Simulation summary

- CuZnS2 in Pmc2_1, no. 26, -0.75% uniaxial strain along [100]: PBE+D3 calculated band gap Eg 0.00 eV
- WMoS4, two-dimensional structure, +3% uniaxial strain in its plane, at right angles to a shortest lattice vector: DFT-PBEsol transverse in-plane strain ε_trans -0.592 %
- Nb3Se2S4, two-dimensional structure: PET-OMat-S (machine-learned potential) formation enthalpy -0.97 eV/atom
- Zr3Nb3C4 in P3m1, no. 156, at 5 GPa: DFT (r2SCAN) (remark: doubtful) c lattice constant 15.73 angstrom
- Cr3Ge in Pm-3n, no. 223: MACE-MPA-0 (machine-learned potential) (remark: without LO-TO splitting) ω_max(Γ) 292 cm⁻¹
- Co3Sn2S2 in R-3m, -1% biaxial strain in the (11-20) plane: PET-OMat-S (machine-learned potential) atomic volume 15.6 Å^3/atom [experimental value: unstrained Co3Sn2S2 (R-3m): volume 15.54 Å³/atom (diffraction)]
- defect stannite zinc thiogallate: DFT-PBEsol theoretical density 3.910 g/cm^3, cell parameter a 5.153 angstrom, c lattice constant 10.65 angstrom [experimental value: a = 5.297 Å (tetragonal, powder, XRD); ZnGa2S4 (defect chalcopyrite, I-4): density 3.8 g/cm³ (structure assignment uncertain)]
- Ga2AlSb3 in Cm, no. 8, Imm2 order: DFT (r2SCAN) theoretical density 5.060 g/cm^3, average distance from each atom to its closest neighbor 2.659 angstrom
- Y3C2Br in P-3m1, no. 164: HSE06@PBE calculated band gap Eg 0.85 eV
- Ag2Al3 in P-3m1, no. 164: DFT-PBE atomic volume 18.2 Å^3/atom
- CaPbSn2O6 in Amm2, no. 38: DFT-PBE formation enthalpy -1.75 eV/atom
- Hf3SnO8 in Amm2, no. 38: DFT (LDA) effective mass of electrons 0.53 mₑ
- Al2NBr in R3m, no. 160, at 1 GPa: DFT-PBE calculated band gap Eg 0.76 eV
- TaVO4 in P-42_1m, no. 113: PET-OMat-S (machine-learned potential) atomic volume 11.5 Å^3/atom
- Mg2TiSiO6 in R-3, no. 148, R-3 order with 0% unlike pairs: rigid-ion Morse (force field) atomic volume 10.0 Å^3/atom
- LiBaLuTeO6 in F-43m, no. 216: LDA+U effective mass of electrons 0.37 mₑ
- PbBi4Te7 in P-3m1: PBE+D3(BJ) formation enthalpy -0.26 eV/atom [experimental value: formation enthalpy -253 kJ/mol (298 K)]
- TaW in Cmmm, no. 65, +1.2% biaxial strain in the (001) plane: rev-vdW-DF2 lowest optical phonon frequency at Γ (imaginary shown as negative) 140.8 cm⁻¹
- AgCu2Sb in P3m1, +1.5% uniaxial strain along [11-20], other dimensions held: DFT (LDA) mean density of states in a window of roughly ±0.4 eV centred on EF 0.364 states/eV per atom
- WMoS2Se2 in P-6m2, no. 187, -1% biaxial strain in the (0001) plane: PBE+D3(BJ) (remark: without LO-TO splitting) ω_max(Γ) 429 cm⁻¹
- Ti2AlN3 in P6_3mc, no. 186: hybrid DFT (HSE06) calculated band gap Eg 0.00 eV
- SnSi4C5 in P3m1, no. 156: GFN1-xTB (tight binding) effective mass of electrons 0.66 mₑ
- B11 TiAg in P4/nmm, no. 129, +1.6% biaxial strain in the (110) plane: DFT-PBE atomic volume 17.8 Å^3/atom [experimental value: unstrained TiAg (P4/mmm): volume 17.17 Å³/atom (diffraction)]
- SnNbS2Se2 in P3m1, no. 156, at 8 GPa: PBE+D3(BJ) mean density of states in a window of roughly ±0.2 eV centred on EF 0.452 states/eV per atom
- B2 CoFe in Pm-3m, at 15 GPa: DFT (r2SCAN) calculated band gap Eg 0.00 eV [experimental value: CoFe (phase not stated) at ambient pressure: band gap 0 eV (metallic, no gap)]
- Co2Ni2Cu in R3m, +1.5% biaxial strain in the (0001) plane: DFT-PBEsol calculated band gap Eg 0.00 eV
- MoWSe4 in P-3m1, no. 164: r²SCAN+D3(BJ) formation enthalpy -0.68 eV/atom
- NbSF2 in P4/mmm: DFT-PBEsol atomic volume 19.2 Å^3/atom
- tetragonal rutile tin dioxide: DFT-PBE cell parameter a 4.829 angstrom, c lattice constant 3.239 angstrom, theoretical density 6.628 g/cm^3, average distance from each atom to its closest neighbor 2.090 angstrom, min. Sn–1NN distance 2.090 angstrom, largest Sn–ligand distance in the first coordination shell 2.094 angstrom [experimental value: a = 4.737, c = 3.185 Å (tetragonal), density 6.99 g/cm³ (cassiterite, gem-quality mineral)]
- ZrVSe4 in Pc, no. 7: DFT-PBE mean density of states in a window of roughly ±0.4 eV centred on EF 0.360 states/eV per atom, spin polarisation of the electronic states near the Fermi level 72.05 %, maximum spin magnetic moment on a single atom 1.282 Bohr magnetons
- silicon carbide in Cm, no. 8, +1.6% uniaxial strain along [010]: DFT-PBEsol cell parameter a 10.80 angstrom, cell parameter along the b axis 2.950 angstrom, c lattice constant 5.575 angstrom, theoretical density 3.051 g/cm^3, average distance from each atom to its closest neighbor 1.726 angstrom, min. Si–1NN distance 1.841 angstrom [experimental value: unstrained SiC (hexagonal, P63mc): density 3.16 g/cm³]
- HfSnS4 in P3m1, no. 156: rev-vdW-DF2 hole effective mass (harmonic mean over directions) 0.860 mₑ, G_VRH 22.15 GPa, isotropic Young's modulus in the Voigt–Reuss–Hill (VRH) scheme 55.12 GPa, C11 132.1 GPa, C12 29.75 GPa